Computed values

Calculations on polar orthorhombic ZrO$_2$ (space group Pca2_1) with 3.12% of the cations replaced by Ba and 6.25% by Ta (stress-free, one quasi-random Zr29Ta2BaO64 cell) with PBEsol (remark: not checked against measurements) yield a Hill-averaged bulk modulus of 193 GPa and a Hill-averaged shear modulus of 97 GPa.
Calculations on a Si atom (in C4H12NSi; bonded to 2 H and N, and to O of the surface) of the adsorbed product of the step O-H* + SiH2(NEt2)2 → O-SiH2(NEt2)* + HNEt2 on monoclinic ZrO$_2$($\bar{1}$11) hydroxylated to 4.5 bridged OH groups/nm² (coverage 0.75 per nm²) with r²SCAN+rVV10 (remark: the product may have lower forms) yield a d(Si–H) of 1.49 Å, a d(Si–N) of 1.76 Å, a Si–O bond length to the surface of 1.62 Å and a z coordinate relative to the highest non-hydrogen atom of the slab without adsorbate of 1.0 Å.
Calculations on the aqueous cleavage of the Sn-O bond of Sn(OH)3-OZn(OH)(H2O)2 (a cluster model of an oxide of In, Ga, Zn or Sn, such as IGZO or ITO) by H2O2 (keeping its O-O bond) (3 further explicit waters, etchant at 1 mol/L, a path on which the metal first binds the new group) with PBE0-D3(BJ)/SMD//B3LYP-D4 (remark: this method missed its lab check; includes the metal's uptake of water; the metal may hold too few waters; forms with a further bridge, which can be much lower, were left out) yield a free energy of the product complex with respect to the isolated reactants at 25 °C of -56.5 kJ/mol.
Calculations on the reaction OH* + imidazole → N2C3H3* + H2O on amorphous Al$_2$O$_3$ surface with an OH density of 7.2 nm⁻² (1.11 nm² cell) with r²SCAN+rVV10 (remark: this method missed its lab check on barriers; one patch of a glass that a learned potential made; other bonds change too; the slab has a lower form) yield a reaction barrier from the adsorbed state of 1.47 eV and an E$_{TS}$ relative to the separated reactants of -0.09 eV.
With r²SCAN+rVV10, we obtain for InSe (monolayer, freestanding) with CH in place of one selenium atom (remark: such values missed their lab check) a trap level E$_t$ − E$_v$ (+1/0) of 0.07 eV, a trap depth E$_c$ − E$_t$ (+1/0) of 2.00 eV, a position of the +1/0 defect transition level relative to E$_{vac}$ of -6.20 eV, a trap level E$_t$ − E$_v$ (0/−1) of 0.60 eV, a trap depth E$_c$ − E$_t$ (0/−1) of 1.47 eV and a position of the 0/-1 defect transition level relative to E$_{vac}$ of -5.67 eV.
With r²SCAN+rVV10, we obtain for the etch step (*O)2SiCl2 + HCl(g) → (*O)SiCl3 + *OH (HCl breaking the Si-O back bond; once the site has reacted with 1 HCl) on OH-terminated amorphous SiO$_2$ (4.1 OH nm⁻²) (at the Si that starts bonded to O at 1.60, O at 1.61, Cl at 2.03 and Cl at 2.04 Å, whose 1.61 Å bond breaks, 1.45 nm² cell) (remark: one patch of a glass that a learned potential made; one site of one small amorphous model; the surface is metastable, as it has a lower form) a slab valence band maximum (VBM) including surface states, relative to vacuum, before reaction of -7.98 eV, a lowest unoccupied orbital energy of the initial slab on the absolute vacuum scale of -1.63 eV and a dipole change Δμ per cell along the outward surface normal (TS minus starting surface) of -0.18 e Å.
With r²SCAN+rVV10, we obtain for a shorted capacitor of wurtzite Al0.67Sc0.33N (0001) between N-ended WN(0001) electrodes (8 cation planes thick, ordered alloy with zigzag chains of the rarer cation, NiAs-type WN strained to fit the film, abrupt single-domain model) (remark: this method missed its lab check; an electrode reconstructed; a band edge is near the Fermi level in r2SCAN+rVV10, so carriers may spill into the film; includes any change in the interface's bonding) a Δφ$_{Bn}$ on switching P from pointing toward the electrode to pointing away from it of -0.39 eV, an n-type SBH difference between polarization states (away from minus toward the electrode, scaled to large film thickness) of -0.37 eV and an effective charge-screening length l$_{eff}$ of -0.016 Å.
With ωB97M-V//PBE0-D3(BJ), we obtain for the gas-phase reaction Co(dmae)3 → Co(dmae)2 + dmae (dmae: 2-dimethylaminoethoxo) (remark: not checked against measurements; a ground state's spin is unsure) a BDE at 298 K of 152.6 kJ/mol, a Gibbs free energy of reaction at 298 K and 1 bar of 93 kJ/mol, a Gibbs free energy of reaction at 500 K and 1 bar of 50 kJ/mol and a Gibbs free energy of reaction at 700 K and 1 bar of 7 kJ/mol.
Calculations on C–O bond scission in cyclo[CH(O)CHCHCHCH]* to give C5H5* and O* on Ru(10$\bar{1}$5) with rev-vdW-DF2 (remark: this method missed its lab check) yield an energy barrier for the surface reaction from the adsorbed initial state of 0.17 eV.
With PBEsol, we obtain for the bcc Mo(110) / about 7 Å of melt-quenched MoO3 / bcc Mo(110) junction (the lowest in energy of 3 small samples, listed from the bottom up, close-packed rows parallel) (remark: the same calculation in r2SCAN missed its lab check; a learned potential made the glass; the film has reacted with the leads) a W$_{sep}$ (rigid) at the weakest rigid cut of 2.77 J/m^2, a work of separation with relaxation, at the weakest rigid cut of 0.94 J/m^2, an unrelaxed W$_{ad}$, lower Mo/MoO$_3$ of 7.58 J/m^2 and a rigid W$_{sep}$ between the MoO$_3$ and the upper Mo of 9.37 J/m^2.
Calculations on the gas-phase dissociation ZrCp(NMe2)2⁻ → Zr(NMe2)2 + Cp⁻ with ωB97M-V//ωB97X-D3(BJ) (remark: not checked against measurements; a ground state's spin is unsure; spin-contaminated; more diffuse functions might bind the anion more; the ion is at best metastable) yield an energy change on dissociation at 0 K of 2.71 eV.
Calculations on wurtzite AlN with substitutional Mg on 6.25% of cations, charge-compensated by N vacancies on 2.08% of the N sublattice (stress-free, one quasi-random Al45Mg3N47 cell, single domain) with r²SCAN (remark: not checked against measurements) yield an e33 piezoelectric coefficient of 1.57 C/m², an e31 piezoelectric coefficient of -0.55 C/m², an e15 piezoelectric coefficient of -0.32 C/m² and an e31,f of -1.03 C/m².
Calculations on SrRh2As2 (I4/mmm) with r²SCAN yield a length of lattice vector a of 4.046 Å and a unit-cell edge length c of 12.182 Å. Measurements on it find a = 4.112, c = 11.431 Å (single crystal, single-crystal X-ray diffraction).
Calculations on the reaction [CH3O3S]* + Ru(tmm)(CO)3 → [CH3O3S]Ru(tmm)(CO)2* + CO (Ru(tmm)(CO)3 = tricarbonyl(trimethylenemethane)ruthenium) at a full inhibitor layer of methanesulfonic acid (bound by MeSO3H → CH3SO3* + ½ H2; 5.4 per nm²) on clean Cu(111) (1.48 nm² cell, gas at 10 Pa) with transition-state theory on r²SCAN+rVV10 (remark: not checked against measurements; an unconfirmed saddle; the reference layer relaxed to a lower form; with estimated vibrations) yield a log10 of the net rate per site in s⁻¹ at 150 °C, ignoring competing reactions of -18.0, a log10 of the net rate per site in s⁻¹ at 250 °C, ignoring competing reactions of -14.7 and a log10 of the net rate per site in s⁻¹ at 350 °C, ignoring competing reactions of -12.4.
With HSE06, we obtain for interstitial Ca in diamond cubic Si (Fd-3m) (charge +1, spin 1/2, about C3v symmetry, nucleus: Si with 4 Si at 2.34 to 2.49 Å and 1 Ca at 2.81 Å, 2.81 Å from the atom with the most spin, mean of 3 alike) (remark: probably depends on the cell's size) a net spin within the atom's Voronoi cell of 0.023 electrons, a N$_p$↑ − N$_p$↓ in the atom's PAW sphere of 0.002 electrons and a d contribution to the site's PAW-sphere spin magnetisation of 0.002 electrons.
With DD-PBE0 on HSE06 geometries, we obtain for the (As$_{Si}$–V$_{Si}$) defect complex in 4H-silicon carbide (4H polytype, charge -2, spin 1/2, on the quasi-cubic site of Si and the quasi-cubic site of Si, about C1 symmetry, nucleus: Si with 4 C at 1.84 to 1.90 Å, 1.84 Å from the atom with the most spin) (remark: the isotropic part lacks core polarization) an isotropic part of the ²⁹Si hyperfine tensor of 27.6 MHz and a ²⁹Si anisotropic hyperfine parameter b (with A∥ = a + 2b) of 0.92 MHz.